Computed values

- tetragonal dimanganese boride (Mn2B) [I4/mcm], (100)-plane biaxial strain: +2%, cell clamped out of plane: HSE06 lowest optical phonon frequency at Γ (imaginary shown as negative) -145.0 1/cm
- orthorhombic mercury(II) oxide: LDA (VWN) calculated electronic band gap 1.3 eV [experimental value: band gap 1.9 eV (powder)]
- Ag2ZnSiS2Se2 [Fmm2]: HSE06 calculated electronic band gap 1.6 eV
- Cu2CdTiS4 [I-42m]: PET-MAD-S 1.6 (machine-learned potential) Voigt–Reuss–Hill shear modulus 18.46 GPa, E_Hill 51.37 GPa, elastic stiffness coefficient c11 93.83 GPa, elastic stiffness coefficient c12 74.12 GPa, elastic stiffness coefficient c13 69.89 GPa, elastic stiffness coefficient c33 93.02 GPa
- tetragonal Ga4NPAs2 [I-4]: GFN1-xTB (tight binding) volume 20 A^3/atom
- NbIr3 [Pm-3m]: HSE06 near-Fermi-level density of states (DOS, window half-width ≈ 0.2 eV) 0.235 states/eV per atom, average Fermi velocity 8.353 10⁵ m/s
- Zr2MoAu [Fm-3m], +3% biaxial strain in the (001) plane, other dimensions held: PET-OMat-S (machine-learned potential) lowest optical phonon frequency at Γ (imaginary shown as negative) 106.1 1/cm
- tetragonal V2W [I4/mmm]: HSE06 calculated electronic band gap 0.0 eV
- hexagonal AgHfZn4 [P6/mmm], lattice parameters set to MgHfZn4 values: HSE06 calculated electronic band gap 0.0 eV
- monoclinic AlIn3SnO8 [Cm]: r2SCAN ρ_calc 5.823 g cm⁻³, ⟨dNN⟩ 1.963 Å, b-axis lattice constant 3.258 Å, lattice parameter c 10.10 Å, lattice angle β of the conventional cell 124.4 degrees, average distance d_avg from In to the 4 nearest atoms 2.101 Å
- monoclinic Zn5NiO6 [C2/m], [100]–[010] shear strain: +3%: PET-OMat-S (machine-learned potential) lowest optical phonon frequency at Γ (imaginary shown as negative) 120.5 1/cm
- Zr4S7Te [R3m], on the lattice of Sn4S7Te: r2SCAN lowest optical phonon frequency at Γ (imaginary shown as negative) 57.17 1/cm
- Sr2RuRhFe2Si4 [C222]: r2SCAN volume 18 A^3/atom
- cubic HfIn3N4 [Pm-3m], (110)-plane biaxial strain: +1.6%, cell clamped out of plane: HSE06 near-Fermi-level density of states (DOS, window half-width ≈ 0.2 eV) 0.246 states/eV per atom, strain energy 7.651 meV per atom, mean in-plane stress (negative in compression) 5.879 GPa
- WRu2In [P4/mmm]: vdW-DF3-opt1 near-Fermi-level density of states (DOS, window half-width ≈ 0.2 eV) 0.815 states/eV per atom, average Fermi velocity 4.692 10⁵ m/s
- Li2BaSrAs2 [P-3m1]: PBEsol lowest optical phonon frequency at Γ (imaginary shown as negative) 71.77 1/cm
- Sn5Ge2Si3 [Imm2]: MACE-MPA-0 (machine-learned potential) volume 28 A^3/atom
- tetragonal CaAuSi [P4/nmm], lattice parameters set to CaRhSi values: HSE06 near-Fermi-level density of states (DOS, window half-width ≈ 0.2 eV) 0.357 states/eV per atom
- tetragonal copper zinc tin sulfide (Cu2ZnSnS4) [P-42m], (001)-plane biaxial strain: -3.6%, cell clamped out of plane: PBEsol near-Fermi-level density of states (DOS, window half-width ≈ 0.2 eV) 0.036 states/eV per atom, strain energy 29.75 meV per atom, mean in-plane stress (negative in compression) -7.431 GPa
- tetragonal ordered RbBr0.2I0.8 [I4/mmm]: PBEsol (remark: without LO-TO splitting) highest phonon wavenumber at q = 0 (without LO–TO splitting) 99 1/cm
- chalcopyrite cadmium germanium arsenide: PBEsol enthalpy of formation -0.1 eV atom⁻¹ [experimental value: formation enthalpy -64.8 kJ/mol]
- rhombohedral YHgNS [R-3m]: B3LYP calculated Eg (direct) 1.114 eV
- tetragonal LaY2O4I [P4/mmm]: PBEsol enthalpy of formation -3.2 eV atom⁻¹
- tetragonal Nb3Au [P4/mmm]: PBEsol elastic stiffness coefficient c13 153.4 GPa, elastic stiffness coefficient c33 253.9 GPa, elastic stiffness coefficient c44 52.20 GPa, ν (Hill average) 0.371, polycrystalline longitudinal sound velocity 4.814 km s⁻¹, transverse sound velocity vt of the polycrystalline aggregate 2.180 km s⁻¹